Simulation summary

We ran DFT-r2SCAN on Sr2Zn2In2CdGa3 [C2] and found that its mean bond length at the Ga site for 4-fold coordination is 2.724 Å and its mean bond length at the Cd site for 4-fold coordination is 2.799 Å.
We ran DFT-PBEsol on MgCd2Ti3Ru3Ir3 [Imm2] and found that its polycrystalline P-wave velocity is 5.155 km/s, its transverse elastic wave velocity in the polycrystal is 2.560 km/s and its θD from elastic constants is 348.0 K.
We ran SCAN on HfAlC2 [P4/mmm] (-1.2% uniaxial strain along [001]) and found that its calculated band gap Eg is 0.00 eV.
We ran Stillinger-Weber (force field) on HgCd4Se4Te [Imm2] and found that its min. optical phonon freq. at Γ (imag. as negative) is 43.69 1/cm.
When HfTiPt2W2 [Imm2] is calculated with DFT-HSE06, the average volume per atom is 17.1 Å3/atom.
We ran DFT-r2SCAN on MgBiO3 [R-3] (biaxially strained by -1% in the (10-10) plane) and found that its min. optical phonon freq. at Γ (imag. as negative) is 96.69 1/cm.
We ran DFT-r2SCAN on WRhPt [Imm2] and found that its electronic density of states near the Fermi level (within about 0.2 eV) is 0.553 states/eV per atom, its Fermi-surface average of vF is 6.089 10⁵ m/s, its orientationally averaged unscreened plasma frequency is 6.483 eV and its orientationally averaged ρλ figure of merit is 8.202 10⁻¹⁶ Ω m².
When WSi [P2_13] (same cell size and shape as CrSi) is calculated with DFT-HSE06, the min. optical phonon freq. at Γ (imag. as negative) is 129.3 1/cm.
We ran optB86b-vdW on Ba2CuO2F [R-3m] (remark: doubtful) and found that its electron band mass is 0.97 m0.
We ran PET-OMat-S (machine-learned potential) on La2AlSi2 [Immm] and found that its heat of formation is -0.65 eV atom⁻¹.
We ran DFT-r2SCAN on Sb4BNAs4 [I-4] (remark: without LO-TO splitting) and found that its ω_max(Γ) is 609 1/cm.
When Zr3Ti3Ge2Sb [P-62m] is calculated with DFT-PBEsol, the heat of formation is -0.75 eV atom⁻¹.
We ran DFT-PBEsol on PbSn [R-3m] (uniaxially strained by -1% along [1-100]) (remark: without LO-TO splitting) and found that its ω_max(Γ) is 161 1/cm.
When AgAuS2 [C2/m] is calculated with vdW-DF (remark: doubtful: it relaxed to a cell whose proportions differ from the given one's by over 8%), the min. optical phonon freq. at Γ (imag. as negative) is 50.36 1/cm.
We ran DSH on layered perovskite K2SrTa2O7 and found that its calculated band gap Eg is 5.11 eV. When K2SrTa2O7 (I4/mmm) is measured, the optical gap is 3.8 eV (roughly, at an unstated temperature, by diffuse reflectance, on a powder).
When MgIn3 [I4/mmm] is calculated with DFT-r2SCAN (remark: without LO-TO splitting), the ω_max(Γ) is 161 1/cm.
We ran BEEF-vdW on Zr2SSe2Te [Pm] and found that its average volume per atom is 28.5 Å3/atom.
We ran DFT-HSE06 on Ta2W3IrAl2 [P4mm] and found that its calculated band gap Eg is 0.00 eV.
We ran DFT-PBEsol on cubic ceria (biaxially strained by -1.5% in the (110) plane) and found that its min. optical phonon freq. at Γ (imag. as negative) is 281.3 1/cm, its orientationally averaged electronic relative permittivity εr,∞ is 7.699 and its mean long-wavelength refractive index is 2.775. In experiments on unstrained CeO2 (Fm-3m), the refractive index is 2.42 (at 589 nm). In experiments on unstrained CeO2 (fluorite, Fm-3m), the electronic permittivity is 5.31.
We ran DFT-r2SCAN on In2GaAlP3As [Cm] (remark: without LO-TO splitting) and found that its ω_max(Γ) is 398 1/cm.
We ran PET-MAD-S 1.6 (machine-learned potential) on zinc blende ZnS [F-43m] and found that its average volume per atom is 19.6 Å3/atom. When it is measured, the volume is 19.78 Å³/atom (diffraction).
We ran DFT-PBEsol on SrLiZn2Ga [Imm2] (remark: without LO-TO splitting) and found that its ω_max(Γ) is 364 1/cm.
We ran DFT-PBEsol on CuTaO3 [C2/m] and found that its min. optical phonon freq. at Γ (imag. as negative) is 41.50 1/cm, its orientationally averaged electronic relative permittivity εr,∞ is 5.391 and its mean long-wavelength refractive index is 2.322.
When SnBr3 [C2/m] is calculated with r2SCAN+D3(BJ) (remark: without LO-TO splitting), the ω_max(Γ) is 265 1/cm.